Computed values

We ran DFT (PBEsol) on spinel ZnTi2O4 ((111)-plane biaxial strain: -2%) and found that its volume is 10 Å³ per atom.
When NbVRu4Zn2 intermetallic in P4/mmm, tetragonal is calculated with r2SCAN meta-GGA, the volume is 14 Å³ per atom.
We ran AM05 on the cesium lead iodide CsPbI3 in Cmcm, orthorhombic and found that its volume is 45 Å³ per atom. Experiment gives CsPbI3 (Pnma) a volume of 47.46 Å³/atom (295 K, diffraction).
When CH7P7O4 in Pc is calculated with HSE06+D3, the volume is 15 Å³ per atom.
When Mn4N in Pm-3m (+3% biaxial strain in the (110) plane) is calculated with SevenNet-l3i5 (machine-learned potential), the volume is 11 Å³ per atom. In the lab, unstrained Mn4N (Pm-3m) shows a volume of 11.57 Å³/atom (diffraction).
We ran SCAN on Cs2Rb2Mg4Sb3As in I4mm and found that its volume is 34 Å³ per atom.
We ran MS2 on rock-salt HfN in Fm-3m, cubic and found that its volume is 11 Å³ per atom. As measured, HfN (Fm-3m) has a volume of 11.53 Å³/atom (diffraction).
We ran PET-OMat-S (machine-learned potential) on Sr4Au3Sn intermetallic in Pmm2, orthorhombic and found that its volume is 32 Å³ per atom.
When CsHAs2MoO9 in P2_1/c, monoclinic is calculated with HSE06 hybrid DFT, the volume is 17 Å³ per atom.
When C7H5NO5 in P-1, triclinic ((100)-plane biaxial strain: -1.6%) is calculated with PET-OMat-S+D3(BJ) (machine-learned potential), the volume is 10 Å³ per atom. Measurements on unstrained C7H5NO5 (P-1) find a volume of 9.91 Å³/atom (120 K, diffraction).
We ran DFT-LDA on SiC in P3m1, trigonal (under uniaxial strain of +1% in the [1-100] direction) and found that its volume is 10 Å³ per atom. As measured, unstrained SiC (R3m) has a volume of 10.35 Å³/atom (diffraction).
We ran TM on SbAlPAs in I4_1md, tetragonal and found that its volume is 20 Å³ per atom.
When Sr3Zn2Sn2 intermetallic in Immm, orthorhombic ((001)-plane biaxial strain: +3%) is calculated with r2SCAN meta-GGA, the volume is 32 Å³ per atom.
When Ge2Te3 in P-31m, trigonal (under uniaxial strain of +1.5% in the [0001] direction) is calculated with r²SCAN+rVV10, the volume is 30 Å³ per atom.
We ran r2SCAN meta-GGA on Ga4AlAs2Sb3 in Imm2, orthorhombic ((100)-plane biaxial strain: +2%) and found that its volume is 27 Å³ per atom.
When the hafnium tin platinum sulfide HfSn2PtS8 in P2/m, monoclinic is calculated with r²SCAN+D3(BJ), the volume is 22 Å³ per atom.